DFT results

MgSiO3 post-perovskite (Cmcm) (-2% biaxial strain in the (001) plane) was studied in rigid-ion Morse (force field), where its cell volume per atom equals 9 Å³/atom. Measurements on unstrained MgSiO3 (Pbca) find a volume of 10.41 Å³/atom (diffraction).
Within GGA-PBEsol, CoCsS₂ (Immm) is found to have a cell volume per atom of 26 Å³/atom.
Pb4SnS2Se3 (R-3m) (+1% biaxial strain in the (0001) plane) was studied in CHGNet 0.3.0 (machine-learned potential), where its cell volume per atom equals 29 Å³/atom.
Within PET-MAD-S 1.6 (machine-learned potential), RbCuSe (P63/mmc) is found to have a cell volume per atom of 26 Å³/atom.
Al₂C₃Cr₅ (R-3m) was studied in SevenNet-l3i5 (machine-learned potential), where its cell volume per atom equals 11 Å³/atom.
Within r2SCAN+D3(BJ), AlCl₆Sb (C2/m) ((010) in-plane biaxial strain of +0.5%) is found to have a cell volume per atom of 29 Å³/atom.
VNi2Si2 (I4/mmm) was studied in r²SCAN, where its cell volume per atom equals 12 Å³/atom.
Within SevenNet-0 (machine-learned potential), Ag₉Cu (P4/m) is found to have a cell volume per atom of 17 Å³/atom.